First-principles data

formula	space group	case	theory	computed energy band gap [eV]	measured
scandium indium gallium nitride Sc5InGaN7	R3m, no. 160	-	HSE06	1.8	-
AlNaP2Se3S3	P1, no. 1	-	rVV10	1.8	-
potassium iridium selenide KIrSe2	R-3m, no. 166	-	RS-DDH	1.7	-
GaCsS2-mC16	-	-	evGW@r2SCAN	5.7	-
zinc-blende beryllium selenide	-	-	HISS	3.9	band gap 4.2 eV
La4Se3SAt4	Cm, no. 8	-	HSE06+D3(BJ)	2.9	-
SnCdCuAgS4	I-4, no. 82	-	HSE06	1.1	-
RuCoNiAl3	P3m1	-	HSE12s	0.0	-
magnesium bismuth sulfide Mg2BiS	R-3m, no. 166	-	HSE06	0.0	-
Ti6NbV2Zn3 intermetallic	Cmmm, no. 65	-	optB88-vdW	0.0	-
TiPdGe	P-6m2	-	HISS+SOC	0.0	-
hafnium vanadium gallium nitride HfV3Ga2N2	P3m1, no. 156	-	HSE06	0.0	-
β-tellurium(VI) oxide	-	uniaxial strain ε = +2% along [0001]	r2SCAN	1.8	unstrained TeO3 (VF3-type rhombohedral (phase I, beta-TeO3), R-3c): band gap 3.25 eV (powder)
barium copper silicide Ba2CuSi	R3m, no. 160	-	r2SCAN	0.0	-
tantalum titanium tin carbide TaTiSn2C4	P3m1, no. 156	-	r2SCAN+rVV10	0.0	-
barium indium phosphide BaIn2P2	R-3m, no. 166	-	r2SCAN+rVV10	0.4	-